Task: estimate the PBEsol result for HfVTi$_{2}$O$_{8}$ (space group Cmmm, orthorhombic).
Answer: net magnetic moment 0.08 μB/atom

Task: estimate the PBE+U result for NaCoF$_{4}$ (space group Pbcn, orthorhombic).
Answer: net magnetic moment 0.00 μB/atom

Q: What does r2SCAN+rVV10 give for Mn2AsBr (space group P3m1) (at 3 GPa)?
A: The net magnetic moment is 0.00 μB/atom.

Q: What does PBE give for hexagonal close-packed thulium (biaxially strained by +1.5% in the (0001) plane)?
A: The net magnetic moment is 1.15 μB/atom.
As measured, unstrained Tm (P63/mmc) has a saturation moment per atom of 7.14 μB (low-temperature saturation magnetization).

Q: What does PBE give for YNi$_{4}$B$_{4}$ (space group P4$_{2}$/nmc, tetragonal)?
A: The net magnetic moment is 0.00 μB/atom.

Task: estimate the PBE result for barium iron niobate (Ba$_{2}$FeNbO$_{6}$) (space group Amm2, orthorhombic) (biaxially strained by +1.6% in the (001) plane).
Answer: net magnetic moment 0.43 μB/atom

Q: What does PBEsol give for LaScFe$_{4}$ (space group F$\bar{4}$3m, cubic) (uniaxial [001] strain of +3%)?
A: The net magnetic moment is 1.14 μB/atom.

Q: What does PBEsol give for Sr$_{2}$TiRuO$_{6}$ (space group P4/mmm, tetragonal) (biaxially strained by +1.2% in the (100) plane)?
A: The net magnetic moment is 0.04 μB/atom.

Q: What does vdW-DF give for Li$_{2}$FeO$_{3}$ (space group C2/m, monoclinic)?
A: The net magnetic moment is 0.33 μB/atom.

Q: What does PBE give for Sr$_{3}$CuFe$_{2}$O$_{6}$ (space group P4/mmm, tetragonal)?
A: The net magnetic moment is 0.50 μB/atom.

Task: estimate the r2SCAN result for Ru$_{3}$Nb$_{3}$CN$_{5}$ (space group P4mm, tetragonal).
Answer: net magnetic moment 0.05 μB/atom

Task: estimate the PBEsol result for Cr$_{2}$AgTe$_{4}$ (space group Fd$\bar{3}$m, cubic) (+1% equibiaxial strain in (001), other strain components zero).
Answer: net magnetic moment 0.78 μB/atom

Task: estimate the r2SCAN result for potassium tetrafluorocuprate(II) (K$_{2}$CuF$_{4}$) (space group I4/mmm, tetragonal) (remark: not the ground state).
Answer: net magnetic moment 0.00 μB/atom

Task: estimate the SCAN result for L10 MnPd (space group P4/mmm, tetragonal) (+4.5% [100]/[001] shear strain).
Answer: net magnetic moment 0.00 μB/atom

Task: estimate the PBEsol result for Nb2CrMnP2 (space group Pmn21).
Answer: net magnetic moment 0.47 μB/atom

Task: estimate the PBE result for CoTi (space group P$\bar{3}$m1, trigonal) (lattice fixed to that of CoAl).
Answer: net magnetic moment 0.68 μB/atom

Task: estimate the r2SCAN result for CaNi$_{2}$P$_{2}$O$_{8}$ (space group P$\bar{3}$, trigonal).
Answer: net magnetic moment 0.00 μB/atom

Task: estimate the PBEsol result for YFe$_{3}$ (space group R$\bar{3}$m, rhombohedral) (uniaxial [0001] strain of +1.5%).
Answer: net magnetic moment 1.21 μB/atom
Measurements on unstrained YFe3 (R-3m) find a saturation moment per atom of 1.31 μB.

Task: estimate the PBE result for Hf$_{3}$V$_{2}$Ga$_{3}$ (space group P6$_{3}$/mcm, hexagonal).
Answer: net magnetic moment 0.01 μB/atom

Task: estimate the PBE result for a free-standing 2D crystal of VSnSe$_{4}$.
Answer: net magnetic moment 0.14 μB/atom

Task: estimate the rSCAN result for nickel (Ni) (space group Fm$\bar{3}$m, cubic).
Answer: net magnetic moment 0.71 μB/atom
In the lab, it shows a saturation moment per atom of 0.606 μB (at absolute zero).

Q: What does rSCAN give for iron monoantimonide (FeSb) (space group Cmcm, orthorhombic)?
A: The net magnetic moment is 0.00 μB/atom.

Q: What does PBE give for CrRu2Si (space group Fm-3m) (remark: not the ground state)?
A: The net magnetic moment is 0.50 μB/atom.

Q: What does PBE give for Mn2FeTe3 (space group R-3c) (at 8 GPa)?
A: The net magnetic moment is 0.78 μB/atom.